Computed values

Formula; Space group; System; Functional; Result; observed
trigonal ZrSn₂PtS₈; P3m1; under uniaxial strain of +3% in the [11̄00] direction; r2SCAN+rVV10; "lattice constant a 3.709 Å; c-axis length 22.68 Å; mass density 4.882 g/cm3; average nearest-neighbour interatomic distance 2.523 Å; minimum distance from S to its nearest neighbors 2.411 Å; largest S–ligand distance in the first coordination shell 2.607 Å"; -
trigonal BaBi₂O₆; P3̄1m; under an applied pressure of 7.5 GPa; r²SCAN; "lattice constant a 5.554 Å; c-axis length 5.393 Å; mass density 7.506 g/cm3; average nearest-neighbour interatomic distance 2.153 Å; average Ba-site bond length (6 nearest neighbors) 2.613 Å"; BaBi2O6 (P-31m) at ambient pressure: a = 5.576, c = 5.785 Å (powder, diffraction)
orthorhombic Hf₂AlSi₂; Immm; -; r²SCAN; "lattice constant a 3.839 Å; b lattice parameter 5.558 Å; c-axis length 7.751 Å; mass density 8.837 g/cm3; average nearest-neighbour interatomic distance 2.552 Å"; -
trigonal NiCu; P3m1; under an applied pressure of 2 GPa; GGA-PBEsol; "lattice constant a 2.468 Å; c-axis length 8.129 Å; mass density 9.469 g/cm3; average nearest-neighbour interatomic distance 2.451 Å"; -
BaCa3Se4; P4/mmm; -; HSE; "lattice constant a 4.371 Å; c-axis length 12.23 Å; mass density 4.076 g/cm3; average nearest-neighbour interatomic distance 2.969 Å"; -
B2 PdCu; Pm-3m; -; r²SCAN; "lattice constant a 2.984 Å; mass density 10.62 g/cm3; average nearest-neighbour interatomic distance 2.584 Å"; a = 2.988 Å (CsCl type)
orthorhombic TiNb₆In; Amm2; under an applied pressure of 1.5 GPa; r²SCAN; "lattice constant a 3.361 Å; b lattice parameter 9.271 Å; c-axis length 9.292 Å; mass density 8.259 g/cm3; average nearest-neighbour interatomic distance 2.811 Å; minimum distance from Ti to its nearest neighbors 2.757 Å"; -
zinc-blende BN; -; -; HSE; "lattice constant a 3.598 Å; mass density 3.539 g/cm3; average nearest-neighbour interatomic distance 1.558 Å; minimum distance from N to its nearest neighbors 1.558 Å; largest N–ligand distance in the first coordination shell 1.558 Å"; a = 3.615 Å (cubic (fcc)), density 3.47 g/cm³ (cubic, 298 K)
In3Ga5Sb5As3; Pmm2; +0.5% biaxial strain in the (100) plane; r²SCAN; "lattice constant a 4.310 Å; b lattice parameter 4.357 Å; c-axis length 24.68 Å; mass density 5.471 g/cm3; average nearest-neighbour interatomic distance 2.628 Å; minimum distance from Ga to its nearest neighbors 2.538 Å"; -
tetragonal Ta₆Mo; I4/mmm; biaxially strained by -4.5% in the (110) plane; r²SCAN; "lattice constant a 3.285 Å; c-axis length 22.18 Å; mass density 16.47 g/cm3; average nearest-neighbour interatomic distance 2.702 Å; minimum distance from Mo to its nearest neighbors 2.680 Å; largest Mo–ligand distance in the first coordination shell 2.870 Å"; -
orthorhombic Sc₂PdAuGa₄; Amm2; -; r²SCAN; "lattice constant a 6.469 Å; b lattice parameter 4.289 Å; c-axis length 9.890 Å; mass density 8.135 g/cm3; average nearest-neighbour interatomic distance 2.622 Å"; -
In3S4; Cmmm; -; r²SCAN; "lattice constant a 7.789 Å; b lattice parameter 10.66 Å; c-axis length 3.836 Å; mass density 4.930 g/cm3; average nearest-neighbour interatomic distance 2.649 Å; minimum distance from S to its nearest neighbors 2.637 Å"; -
tetragonal TiNi₄Al₅; P4/mmm; biaxially strained by +1% in the (001) plane; r²SCAN; "lattice constant a 2.887 Å; c-axis length 15.22 Å; mass density 5.464 g/cm3; average nearest-neighbour interatomic distance 2.517 Å; minimum distance from Al to its nearest neighbors 2.482 Å; largest Al–ligand distance in the first coordination shell 2.487 Å"; -
orthorhombic Ta₂Pd₂GeSi; Pmc2₁; -; r²SCAN; "lattice constant a 3.738 Å; b lattice parameter 7.568 Å; c-axis length 6.506 Å; mass density 12.19 g/cm3; average nearest-neighbour interatomic distance 2.497 Å"; -
trigonal Fe₃Co₂Ni₅; P3m1; -; GGA-PBEsol; "lattice constant a 2.459 Å; c-axis length 20.17 Å; mass density 9.101 g/cm3; average nearest-neighbour interatomic distance 2.451 Å"; -
cubic SnSiO₄; F4̄3m; -; HSE; "lattice constant a 8.095 Å; mass density 2.639 g/cm3; average nearest-neighbour interatomic distance 1.656 Å"; -
triclinic C₆H₁₆O₁₄; P1̄; under an applied pressure of 4 GPa; HSE06+D3; "lattice constant a 5.945 Å; b lattice parameter 6.565 Å; c-axis length 7.009 Å; mass density 2.200 g/cm3; average nearest-neighbour interatomic distance 1.051 Å; minimum distance from H to its nearest neighbors 0.972 Å"; -
orthorhombic Sn₂PbCdTe₄; Cmmm; -; r²SCAN; "lattice constant a 8.953 Å; b lattice parameter 12.67 Å; c-axis length 4.482 Å; mass density 6.973 g/cm3; average nearest-neighbour interatomic distance 3.124 Å"; -
alpha-Ga2O3; R-3c; -; r²SCAN; "lattice constant a 4.998 Å; c-axis length 13.47 Å; mass density 6.407 g/cm3; average nearest-neighbour interatomic distance 1.932 Å; minimum distance from Ga to its nearest neighbors 1.932 Å; largest Ga–ligand distance in the first coordination shell 2.075 Å"; a = 4.982, c = 13.433 Å (powder), density 6.4762 g/cm³ (α (corundum type), 297 K, X-ray density)
davemaoite (CaSiO₃); Pm3̄m; under an applied pressure of 6 GPa; HSE; "lattice constant a 3.542 Å; mass density 4.340 g/cm3; average nearest-neighbour interatomic distance 1.918 Å; minimum distance from O to its nearest neighbors 1.771 Å; largest O–ligand distance in the first coordination shell 1.771 Å; ΔV/V0 -2.313 %"; CaSiO3 (perovskite, Pm-3m) at ambient pressure: density 4.25 g/cm³
Nb2C; P-3m1; +1% biaxial strain in the (11-20) plane; r²SCAN; "lattice constant a 3.152 Å; c-axis length 5.032 Å; mass density 7.649 g/cm3; average nearest-neighbour interatomic distance 2.198 Å; minimum distance from Nb to its nearest neighbors 2.198 Å; largest Nb–ligand distance in the first coordination shell 2.218 Å"; unstrained Nb2C (Mo2C type, P-3m1): a = 3.122, c = 4.964 Å, density 7.85 g/cm³ (x-ray)
trigonal Hg₃Zn₃S₄Se₂; P3m1; under uniaxial strain of +0.75% in the [112̄0] direction; HSE; "lattice constant a 4.060 Å; c-axis length 20.12 Å; mass density 6.235 g/cm3; average nearest-neighbour interatomic distance 2.457 Å; minimum distance from Zn to its nearest neighbors 2.337 Å; largest Zn–ligand distance in the first coordination shell 2.485 Å"; -
hexagonal TlGaSSe; P6₃mc; -; HSE06+D3; "lattice constant a 3.823 Å; c-axis length 16.53 Å; mass density 6.113 g/cm3; average nearest-neighbour interatomic distance 2.516 Å; minimum distance from Ga to its nearest neighbors 2.398 Å; largest Ga–ligand distance in the first coordination shell 2.618 Å"; -
rhombohedral Mg₃Hg₄Se₂Te₅; R3m; -; HSE; "lattice constant a 4.524 Å; c-axis length 77.08 Å; mass density 6.095 g/cm3; average nearest-neighbour interatomic distance 2.737 Å; minimum distance from Mg to its nearest neighbors 2.583 Å; largest Mg–ligand distance in the first coordination shell 2.809 Å"; -